Simulation summary

When LiGaSb4 in F222 is calculated with r²SCAN+rVV10, the shear modulus of elasticity is 14.4 GPa and the Young's modulus E is 36.9 GPa.

Experiment gives MgCu2 (Fd-3m) a shear modulus of 36 GPa (Voigt average from measured stiffnesses). When cubic Laves phase MgCu2 is calculated with DFT (PBEsol), the shear modulus of elasticity is 37 GPa and the Young's modulus E is 98 GPa.

When Ta3Sn in Pm-3n is calculated with DFT (PBEsol), the shear modulus of elasticity is 35 GPa and the Young's modulus E is 98 GPa.

We ran r2SCAN meta-GGA on vanadium dioxyfluoride in Cc and found that its shear modulus of elasticity is 42.4 GPa and its Young's modulus E is 87.9 GPa.

When Mg2CoB6 in Pmma is calculated with DFT (PBEsol), the shear modulus of elasticity is 153 GPa and the Young's modulus E is 361 GPa.

In the lab, Mn2SiO4 (Pnma) shows a shear modulus of 54.6 GPa (ultrasonic resonance). When manganese(II) orthosilicate in Fd-3m is calculated with r²SCAN+U, the shear modulus of elasticity is 80 GPa and the Young's modulus E is 209 GPa.

We ran r2SCAN meta-GGA on RbMoF4 in P21/c and found that its shear modulus of elasticity is 11 GPa and its Young's modulus E is 31 GPa.

When Ti5MoB4C2N2 in R-3m is calculated with r2SCAN meta-GGA, the shear modulus of elasticity is 231 GPa and the Young's modulus E is 544 GPa.

We ran r2SCAN meta-GGA on ScW2B6 in R-3m and found that its shear modulus of elasticity is 194 GPa and its Young's modulus E is 474 GPa.

When Zn7Al2(Br2)2(OH)14Cl2F4 in P-1 is calculated with r²SCAN+rVV10, the shear modulus of elasticity is 12 GPa and the Young's modulus E is 34 GPa.

We ran r²SCAN+rVV10 on Cs2Hg2CdGeTe6 in C2/c and found that its shear modulus of elasticity is 6 GPa and its Young's modulus E is 18 GPa.

When LiSbP2S6 in R3 is calculated with r2SCAN meta-GGA, the shear modulus of elasticity is 8 GPa and the Young's modulus E is 22 GPa.